DFT results

[r2SCAN+rVV10] Ga4Pb4GeS12 (space group P-421c), biaxial ε∥ = +1.2%, (001) plane: V/N = 23.7 A^3/atom [expt.: unstrained Ga4Pb4GeS12 (P-421c): volume = 23.43 Å³/atom (293 K, diffraction)]
[r2SCAN meta-GGA] UAuP2 (space group I4/mmm) (remark: doubtful): highest spin moment of any atom = 1.475 μB
[BEEF-vdW] Sc3YBN5 (space group Imm2): theoretical bandgap = 0.19 eV
[DFT-LDA] CuLi7 (space group Cmmm): electronic density of states near the Fermi level (within about 0.2 eV) = 0.394 states/eV per atom
[r2SCAN+D3(BJ)] ordered Mg0.5Cd0.5Sn2O3 (space group Pm), (001) in-plane biaxial strain of +2%, no out-of-plane cell relaxation: average distance from each atom to its closest neighbor = 2.095 angstrom, minimum first-shell coordination distance d_min of Mg = 1.944 angstrom, longest Mg–neighbour distance in the first coordination sphere = 2.058 angstrom
[DFT-LDA] Ru3Mo2 (space group P3m1), external pressure of 12 GPa: electronic density of states near the Fermi level (within about 0.2 eV) = 0.884 states/eV per atom
[DFT (PBEsol)] AgIr5 (space group P4/mmm), cell parameters taken from Ir5Cu: elastic stiffness coefficient c33 = 588.2 GPa, elastic stiffness coefficient c44 = 243.0 GPa, isotropic Poisson ratio (VRH) = 0.288, polycrystalline longitudinal sound velocity = 5.649 km/s, polycrystalline transverse sound velocity = 3.082 km/s, Debye temperature from elastic wave velocities = 427.7 K
[HSE06 hybrid DFT] Pd5Os4 (space group I4/mmm): formation enthalpy = 0.24 eV atom⁻¹
[HSE06 hybrid DFT] triuranium octoxide (space group P-31m), applied [1-100]–[11-20] shear of +3.6% (remark: doubtful): theoretical bandgap = 0.58 eV [expt.: U3O8 (Amm2): band gap = 1.89 eV (film, UV-vis spectroscopy)]
[PBEsol+DMFT] SnAlCo2 (space group Cmcm): largest local d moment surviving at long times in the paramagnet = 0.346 μB, largest instantaneous d-electron local moment = 1.342 μB, mass enhancement factor = 1.697
[DFT (PBEsol)] ordered Si0.5Ge0.4Sn0.1 (space group Imm2): V/N = 22.3 A^3/atom
[DFT (PBEsol)] GaBPAs (space group R3m) (remark: doubtful): average ε∞ = 11.29, long-wavelength refractive index n∞ averaged over polarisation directions = 3.360
[r2SCAN+SOC] ScFeC2 (space group Amm2): electronic density of states near the Fermi level (within about 0.2 eV) = 0.422 states/eV per atom, highest spin moment of any atom = 1.564 μB, largest single-atom μ_orb (magnitude) = 0.034 μB
[SevenNet-l3i5 (machine-learned potential)] Mn2IrCo2PdGa2 (space group P-4m2): elastic stiffness coefficient c44 = 63.99 GPa, isotropic Poisson ratio (VRH) = 0.441, polycrystalline longitudinal sound velocity = 4.527 km/s, polycrystalline transverse sound velocity = 1.467 km/s, Debye temperature from elastic wave velocities = 209.9 K
[r2SCAN meta-GGA] zinc blende indium nitride, external pressure of 10 GPa: V/N = 14.7 A^3/atom [expt.: InN (P63mc) at ambient pressure: volume = 15.39 Å³/atom (diffraction)]
[DFT (PBEsol)] Al4Cu3Ru (space group P4/mmm): electronic density of states near the Fermi level (within about 0.2 eV) = 0.261 states/eV per atom